With DFT (PBEsol), we obtain for a (110)-oriented surface of Co1 Cu2 Ni1 in Pmmm, #47 (4.1 Å thick) a magnetic moment of 0.6 μB/atom.

Calculations on a neutral missing hafnium atom (v_Hf) in Hf1 O4 Ti1 in I-4m2, #119 (30-site supercell) with optB86b-vdW yield a total spin magnetic moment of the cell of 4 μ_B and a largest local spin magnetic moment μ_spin of 1.015 μ_B.

Calculations on a sheet of Pd1 Pt1 S2 Se1 Te1 with DFT (PBE) (remark: doubtful) yield an ionization potential (IP) of 4.9 eV.

Calculations on the (010) surface of CuAl3 in R-3m (4.2 Å film) with EAM (force field) yield a surface energy per unit area of 1.2 J/m².

With SevenNet-0 (machine-learned potential), we obtain for pyrite-type MgTe2 a formation energy of -0.6 eV/atom.

With DFT (PBEsol), we obtain for a (11-20)-oriented surface of Ga1 Mg1 O4 Sc1 in R3m, #160 (5.0 Å thick) an EA of 2.5 eV.

With DFT (PBEsol), we obtain for substitutional nitrogen on the oxygen site (N_O) (4-fold site) in Cs1 O8 P2 Sb1 in P-3, #147 (12.5% N doping) a total spin magnetic moment of the cell of 1 μ_B and a largest local spin magnetic moment μ_spin of 0.562 μ_B.

With PET-OMat-S (machine-learned potential), we obtain for a neutral missing arsenic atom (v_As) in As1 Ni2 P1 in C2/m, #12 (32-site supercell, all Δμ = 0 relative to the elemental phases) an E_f of 0.8 eV.

With PBE+D3(BJ), we obtain for a sheet of Hf2 Se6 Zr1 in C2/m, #12 (thickness 1 layer) a cleavage energy of 0.4 J/m².

Calculations on a (010)-oriented surface of O2 Si1 in Pna2_1, #33 (14.3 Å thick) with DFT (PBE) yield a mean nearest-neighbor separation of 1.608 Å, a separation of the film's two opposite outermost atomic planes of 13.30 Å and a separation of the closest pair of atoms of 1.524 Å.

Calculations on a (010)-oriented surface of Al2 Ti1 in Cmmm, #65 (12.1 Å thick) with RPBE yield a work function Φ of 3.9 eV.

Calculations on the (100) surface of Rb2SnO2 in P212121 (5.9 Å film) with r²SCAN+D3(BJ) yield a computed direct gap Eg,dir of 2.315 eV.

Calculations on a (110)-oriented surface of Hf1 Si4 Ti1 in F222, #22 (6.3 Å thick) with DFT (PBE) (remark: doubtful: it includes the strain energy of another functional's geometry) yield a surface energy per unit area of 2.1 J/m².

With SevenNet-0 (machine-learned potential), we obtain for a (111)-oriented surface of Bi3 Sr1 in Pm-3m, #221 (8.6 Å thick) a surface energy per unit area of 0.2 J/m².

With revPBE, we obtain for a (010)-oriented surface of yellow-phase CsPbI3 (9.5 Å thick) an EA of 2.6 eV.

Calculations on a (110)-oriented surface of beta-HgS in F-43m, #216 (6.2 Å thick) with DFT (PBEsol) yield an ionization potential (IP) of 5.5 eV. In experiments on HgS (phase not stated), the ionisation energy is 5.9 eV (photoelectric threshold).

Calculations on Bi substituting for S (next to 3 Mo) in NbMoS4 in P-6m2 (6.25% Bi) with rev-vdW-DF2 yield an average DOS within approximately ±0.4 eV of the Fermi level of 0.486 states/eV per atom.

With DFT (PBE), we obtain for a (010)-oriented surface of Ta1 Zr1 in Cmmm, #65 (7.2 Å thick) (remark: doubtful) a total density of states (TDOS) at EF of 1.690 states/eV per atom.

Calculations on the (001) surface of Ca2Ag7 in Cmcm (7.1 Å film) with DFT (PBE) yield an average DOS within approximately ±0.2 eV of the Fermi level of 0.308 states/eV per atom.

Calculations on a neutral cadmium antisite on the tellurium site (Cd_Te) in Cd1 Pb1 Te2 in R-3m, #166 (28-site supercell) with DFT (r2SCAN) yield an average DOS within approximately ±0.4 eV of the Fermi level of 0.226 states/eV per atom.

With PBE0, we obtain for Ge5 Si5 Sn2 in P1, #1 a computed largest gap near EF of 1.258 eV and a computed energy gap between occupied and unoccupied states of 1.258 eV.

With HSEsol, we obtain for the (100) surface of HfO2 in Pca21 (5.2 Å film) (remark: doubtful: the cells may differ in a second way, such as a distortion that only some of them made, so their differences needn't come from the stated change) a computed bandgap energy of 5.6 eV. Experiment gives bulk HfO2 (monoclinic, P21/c) a band gap of 5.7 eV.

With DFT (LDA), we obtain for substitutional tellurium on the iodine site (Te_I) (site 2 of 2) in β-BiI (1/12 substitution) a computed largest gap near EF of 0.377 eV and a computed energy gap between occupied and unoccupied states of 0.000 eV. Measurements on BiI (C2/m) find a band gap of 0.14 eV (ARPES on cleaved).

With RPBE, we obtain for a (10-10) film of Ge1 Mn1 Pd1 (≈10 Å thick, Pd → Pt substitution at the outermost Pd sites) a magnetic moment of 1.2 μB/atom.

With DFT (PBEsol), we obtain for hexagonal Laves phase HfAl2 a formation energy of -0.5 eV/atom.

With rev-vdW-DF2, we obtain for a sheet of Ge1 Se4 Sn1 in P2/m, #10 (thickness 1 layer) a formation energy of -0.1 eV/atom.

With PET-OMat-S (machine-learned potential), we obtain for BaHfGe2Cl in Cc a formation energy of -0.8 eV/atom.

With PBE+D3(BJ), we obtain for MoO2 in P63/mmc a lattice parameter a of 2.815 Å, a c-axis lattice parameter of 9.970 Å, a D_calc of 6.213 g cm⁻³, a mean nearest-neighbor separation of 2.035 Å and a mean separation ⟨d⟩ between molybdenum and its 6 closest neighbors of 2.035 Å. When MoO2 (rutile-type) is measured, the density is 6.47 g/cm³.

With DFT (r2SCAN), we obtain for Ga2 In2 S1 Se3 in Cm, #8 a directionally averaged hole effective mass (harmonic mean) of 0.285 m_0.

With DFT (PBEsol), we obtain for a (100)-oriented surface of C1 Cs1 N1 S1 in Pnma, #62 (4.0 Å thick) an ionization potential (IP) of 5.9 eV.

Calculations on the (110) surface of CoAl3 in P4/mmm (5.8 Å film) with DFT (PBEsol) yield a surface energy per unit area of 1.8 J/m².

With PET-OMAD-S (machine-learned potential), we obtain for a neutral H vacancy in Na2H in P-3m1 (27-atom cell, H-rich) an E_f of 0.4 eV.